compound; space group; theory; result; lab value
Ag₂B₄O₇; C2, No. 5; r²SCAN+rVV10; "density 4.84 g/cm³; cohesive energy 5.97 eV/atom"; -
YNbCo4Sn2; I41/amd; r²SCAN; "density 8.75 g/cm³; energy above competing phases 88 meV/atom; cohesive energy 4.74 eV/atom; states at Fermi level 0.14 per eV per atom"; -
K3CrS4; Fmm2; r²SCAN+rVV10; "density 2.30 g/cm³; energy above competing phases 87 meV/atom; cohesive energy 3.47 eV/atom; states at Fermi level 0.58 per eV per atom"; -
K₂O₇S₂; C2/c, No. 15; r²SCAN; volume 15 Å³/atom; volume 14.95 Å³/atom (diffraction)